DFT results

crystal & case & method & result & observed \\
\hline
Sr-åkermanite (Sr$_2$MgSi$_2$O$_7$) & - & DFT (r2SCAN) & cell volume per atom 14 Å3/atom & volume 13.81 Å³/atom (293 K, diffraction) \\
Sn2W2S4Te3Se & sheet & DFT (LDA) & calculated E$_g$ 0.0 eV & - \\